In the lab, Mn2O3 (Ia-3) shows a volume of 10.44 Å³/atom (diffraction). Calculations on corundum-type dimanganese trioxide with PET-OMat-S (machine-learned potential) (remark: not the ground state) yield a volume of 10.8 Å^3/atom.
When unstrained MoGe2 (Pnma) is measured, the volume is 15.65 Å³/atom (diffraction). Calculations on MoGe2 (Pnma) (+3% uniaxial strain along [001]) with r2SCAN yield a volume of 16.0 Å^3/atom.
Calculations on TiCo4Al (F-43m) with MACE-MPA-0 (machine-learned potential) yield a volume of 12.1 Å^3/atom.
Calculations on MgZnSi2O6 (C2/c) with PBEsol yield an electron band mass of 0.45 m0.
Calculations on Ti2NbAl5 (Pmm2) with PBE yield a unit cell dimension a of 3.911 Å, a b-axis lattice constant of 4.039 Å, a lattice constant c of 8.187 Å, a density ρ of 4.154 g/cm3, a mean nearest-neighbour distance of 2.760 Å and a d_min(Al–first shell) of 2.720 Å.
With PBE, we obtain for ordered Ge0.3Si0.7 (R3m, No. 160) (-1.5% biaxial strain in the (0001) plane) a calculated smallest direct gap of 1.249 eV.
Calculations on Ga2PAs (P3m1) (on the lattice of In2PAs) with LDA (remark: doubtful) yield a G_VRH of 34.07 GPa, an E_Hill of 67.70 GPa, a C11 of 69.72 GPa, a C12 of 1.47 GPa, a C13 of -4.68 GPa and a C33 of 76.84 GPa.
Calculations on InAlSn4C2 (P-6m2) with vdW-DF2 yield a total DOS at the Fermi energy of 0.333 states/eV per atom.
With GFN1-xTB (tight binding), we obtain for ordered Si0.5Ge0.5 (I-4m2, No. 119) a lowest Γ-point phonon frequency excluding acoustic modes (imaginary reported as negative) of 72.42 cm-1.
Calculations on Ga3ScO6 (Cm, No. 8) with PBEsol yield a calculated bandgap of 2.75 eV.
With PBE, we obtain for FeBiLaScO6 (R3, No. 146) (remark: doubtful) an orientationally averaged effective hole mass (harmonic average) of 5.522 m0.
Calculations on ordered In0.25Al0.75P0.5As0.5 (P3m1, No. 156) with optB88-vdW yield a volume of 23.6 Å^3/atom.